Simulation summary

Task: estimate the r2SCAN result for L12 Ir3Hf.
Answer: bulk modulus K 300 GPa
In experiments on it, the bulk modulus is 297.9 GPa (sound velocity).

Q: What does PBEsol give for ordered Ga0.25In0.25Al0.5N [C2/m]?
A: The bulk modulus K is 226 GPa.